First-principles data

intermetallic Mo$_{2}$Cu$_{3}$Ni$_{3}$ [P$\bar{6}$m2], under +3.6% shear between [0001] and [11$\bar{2}$0] by GGA-PBEsol => DOS near E$_{F}$ (about ±0.2 eV) 1.301 states/eV per atom, energy difference ΔE with respect to the unstrained lattice 3.667 meV per atom, shearing stress 2.675 GPa
Y$_{6}$AsS$_{4}$ [Cmcm] by r²SCAN => enthalpy of formation -2.0 eV/atom
cobalt nickel silicide (CoNiSi$_{4}$) [Pmmn], under biaxial strain of -1.5% in the (100) plane by GGA-PBEsol => average volume per atom 12 Å^3/atom
sodium thorium antimonide (Na$_{2}$ThSb$_{2}$) [P$\bar{3}$m1], under +2.25% shear between [1$\bar{1}$00] and [11$\bar{2}$0] by HSE (remark: doubtful: the k-points may have missed a band edge, or a crossing of bands) => calculated minimum direct band gap 1.602 eV
Hf2Ti2MoIr3 [I-4m2] by PET-MAD-S 1.6 (machine-learned potential) => bulk modulus 191 GPa
intermetallic PtCu$_{3}$Al$_{6}$ [P3m1] by WC (remark: doubtful: it includes the strain energy of another functional's geometry) => enthalpy of formation -0.4 eV/atom
HfGe2 [I4/mmm] by vdW-DF3-opt2 => average volume per atom 18 Å^3/atom [experiment: HfGe2 (Cmcm): volume 18.03 Å³/atom (diffraction)]
intermetallic NiRh$_{3}$Co$_{4}$ [P4mm] by r²SCAN => magnetic moment per atom 1.3 Bohr magnetons per atom